DFT-PBEsol gives Fe-site Ti in L12 Ni3Fe (11.1% Ti) a lattice constant a of 3.497 Å, a doped-site bond distance d_avg, averaged over the 12 nearest neighbours of 2.500 Å and a relative change in mean atomic volume of 0.821 %.

r²SCAN+D3(BJ)+SOC predicts that Sn-site Si in hexagonal Sn1 Ti2 (space group P63/mmc, hexagonal) (1 in 12) has a mean density of states in a window of roughly ±0.4 eV centred on E_F of 0.748 states/eV per atom.

DFT-PBEsol predicts that a (110) film of Ni4 Pd1 (about 9 Å thick ({100} on the underlying cubic axes)) has a computed VBM–CBM gap of 0.00 eV.

DFT (r2SCAN) predicts that a neutral Zn vacancy in tetragonal Rh3 Zn1 (space group I4/mmm, tetragonal) (32-atom cell, Zn-rich) has a formation energy E_f of 2.54 eV.

TASK gives tetragonal In2 Se1 Sn1(110) surface (space group I-42d, tetragonal) (6.7 Å film) a conduction band minimum below the vacuum level of 3.61 eV.

DFT (r2SCAN) predicts that P-site Pb in monoclinic In1 Na1 P1 (space group C2/m, monoclinic) (1 in 12) has a substitution energy E_sub of 1.54 eV.

DFT-PBEsol predicts that CsLi3Ta3NbS12 (space group R-3) (remark: doubtful: the cell and its end members may not have kept one structure) has a mixing enthalpy with respect to Im-3 CsLi3Ta4S12 and Im-3 CsLi3Nb4S12 of 0.139 meV per atom.

When bulk NbRh (L1_0, P4/mmm) is measured, the band gap is 0 eV (a metal, no gap). OFR2 gives the (001) surface of NbRh (space group P2/m) (18.0 Å film) a computed VBM–CBM gap of 0.00 eV.

DFT (r2SCAN) gives a neutral Ga-on-Fe antisite (14-fold site) in Fe8Ga (space group I4/mmm) (27-atom cell) (remark: doubtful: the result may have an error that comes from the set-up or the analysis) an average outward displacement of the defect's nearest neighbors of 0.011 Å.

PET-OMat-S (machine-learned potential) gives orthorhombic B2 Ir2 Tb1(100) surface (space group Fddd, orthorhombic) (8.7 Å film) a surface formation energy of 1.74 J/m2.

DSH gives a neutral native O interstitial in rhombohedral ordered Ba0.5Sr0.5SeO3 (space group R-3, rhombohedral) (30-atom cell) a computed maximum gap around the Fermi energy of 7.419 eV and a computed occupied-unoccupied gap of 7.419 eV.

r²SCAN+D3(BJ) predicts that a neutral H vacancy in LiOH (space group P4/nmm) (24-atom cell, from the pure elements) has a formation energy E_f of 3.08 eV.

DFT (LDA) gives monoclinic ordered Sn0.8Ge0.2S0.2Se1.8 (space group Cm, monoclinic) (remark: doubtful: it includes the strain energy of another functional's geometry) an E_f of -0.31 eV per atom.

r²SCAN+D3(BJ) predicts that monoclinic S1 Sb2 Se1 Te1 (space group Pm, monoclinic) has a computed VBM–CBM gap of 0.18 eV.

sX-LDA predicts that tetragonal H4 Ni1 Rb2 (space group I4/mmm, tetragonal) has a conduction-band effective mass of 0.71 m₀.

hybrid DFT (HSE06) predicts that rhombohedral Au1 Pd2 Sn4(10-11) surface (space group R-3m, rhombohedral) (3.7 Å film) has a mean density of states in a window of roughly ±0.2 eV centred on E_F of 0.540 states/eV per atom.

DFT (LDA) predicts that Ge-site Sb (next to 3 Ge and 1 Sn) in monoclinic ordered Sn0.6Ge0.4 (space group Cm, monoclinic) (1 in 12) has a mean density of states in a window of roughly ±0.4 eV centred on E_F of 0.136 states/eV per atom.

SOGGA predicts that rhombohedral Al2 Cr2 V3(10-11) surface (space group R-3m, rhombohedral) (14.3 Å film) (remark: doubtful) has a total magnetic moment per atom of 0.32 μB/atom.

DFT-PBEsol predicts that tetragonal Al5 Fe2 Ti1(100) surface (space group I4/mmm, tetragonal) (7.8 Å film) has a surface formation energy of 2.11 J/m2.

DFT-PBEsol predicts that cubic Ga4 Ni8 V3 Zr1 (space group Pm-3m, cubic) has a computed VBM–CBM gap of 0.00 eV.

DFT-PBEsol gives O-site F (site 1 of 2) in tetragonal Mo1 O6 Sn2 (space group P42/mnm, tetragonal) (1 in 24) a mean density of states in a window of roughly ±0.4 eV centred on E_F of 0.361 states/eV per atom, a spin polarization near the Fermi level of 8.15 %, a net spin magnetisation per cell of 1.02 μB and a maximum site-projected spin moment of 0.258 μB.

r²SCANh gives a neutral Ba vacancy (8-fold site) in Ba2SiS4 (space group P21/m) (28-atom cell) (remark: doubtful: the moment doesn't fit the electron count, so bands are partly filled on this k-mesh) a computed maximum gap around the Fermi energy of 3.634 eV, a computed occupied-unoccupied gap of 0.000 eV, a net spin magnetisation per cell of 1 μB and a maximum site-projected spin moment of 0.216 μB.

When Co (Fm-3m) is measured, the mean surface energy is 1.95 J/m² (solid at melting point). hybrid DFT (HSE06) predicts that the (111) surface of Co (space group Fm-3m) (10.0 Å film) (remark: doubtful: it includes the strain energy of another functional's geometry) has a surface formation energy of 2.31 J/m2.

BLYP predicts that a neutral Cd-on-Sn antisite in Cd3Sn3WO12 (space group R3) (38-atom cell) has a net spin magnetisation per cell of 1.924 μB and a maximum site-projected spin moment of 0.346 μB.

hybrid DFT (HSE06) gives Pd-site Ni (5-fold site) in tetragonal Pd3 Si4 Y2 Zn1 (space group P-4m2, tetragonal) (1 in 12) a substitution energy E_sub of 0.03 eV.

DFT (r2SCAN) gives a neutral N vacancy (site 3 of 4) in orthorhombic ordered Zr1.25Ti0.75N (space group Pmm2, orthorhombic) (36-atom cell) a mean density of states in a window of roughly ±0.4 eV centred on E_F of 0.571 states/eV per atom.

DFT-PBEsol gives MgPd5Al4 (space group P4/mmm) an E_f of -0.88 eV per atom.

As measured, In0.5Al0.5P (alloy, F-43m) has a refractive index of 2.9251 (film, at 1735.21 nm, spectroscopic ellipsometry at 1.735 µm). DFT-PBEsol predicts that monoclinic ordered In0.5Al0.5P (space group Cm, monoclinic) has a mean high-frequency relative permittivity of 9.533 and a polarization-averaged long-wavelength refractive index of 3.088.

DFT (r2SCAN) predicts that a (11-20) film of ordered W0.5Mo0.5Ge (about 10 Å thick, with C for the outermost Ge) has a mean density of states in a window of roughly ±0.2 eV centred on E_F of 0.459 states/eV per atom.

DFT-PBEsol predicts that monoclinic Ag1 La1 Se3 Sr1 (space group P21/m, monoclinic) has a lattice constant a of 7.548 Å, a lattice parameter b of 4.283 Å, a unit-cell edge length c of 9.635 Å, a ρ of 6.129 g/cm3, an average nearest-neighbor distance ⟨d_NN⟩ of 2.824 Å and a conventional unit cell angle β of 96.44 °.

HISS gives orthorhombic ordered GdPd2Si0.5Ge1.5 (space group Amm2, orthorhombic) a mean density of states in a window of roughly ±0.4 eV centred on E_F of 0.351 states/eV per atom, a spin polarization near the Fermi level of -6.05 %, a maximum site-projected spin moment of 7.127 μB and a mixing enthalpy with respect to I4/mmm GdPd2Si2 and I4/mmm GdPd2Ge2 of -1.993 meV per atom.

BEEF-vdW predicts that the (10-10) surface of Ta2AlC MAX phase (space group P63/mmc) (13.3 Å film) (remark: doubtful: it includes the strain energy of another functional's geometry) has a surface formation energy of 3.11 J/m2.